Lu$_2$Mg$_3$O$_6$ (R3m) | DFT (r2SCAN) | magnetic moment: 0.00 μ_B/atom
SrCaHf2O6 (P21/m), (121) surface | r2SCAN+rVV10 | surface energy per unit area: 1.60 J/m2
AlRhO$_3$ (R-3) | hybrid DFT (HSE06) | calculated E$_g$^dir: 3.49 eV
Ba$_5$Hf$_3$C$_2$O$_{10}$ (Pmma) | DFT (r2SCAN) | magnetic moment: 0.00 μ_B/atom
Ga$_7$TcSi$_8$O$_{28}$ (P1) | DFT (r2SCAN) | volume: 10.9 A^3/atom
BeAu2O3(OH)F (Cmcm) | G0W0 from r2SCAN | calculated G0W0 band gap: 3.46 eV
GeS (I4$_1$/acd) | r2SCAN+rVV10 | volume: 27.0 A^3/atom [lab value: GeS (Pnma): volume 20.48 Å³/atom (diffraction)]
Ta$_{15}$C$_{13}$ (Immm) | DFT (r2SCAN) | density ρ: 14.52 g/cc | decomposition energy ΔE$_d$ (compound minus competing phases): 40 meV per atom | energy of cohesion: 8.47 eV per atom | DOS at E$_F$: 0.28 per eV per atom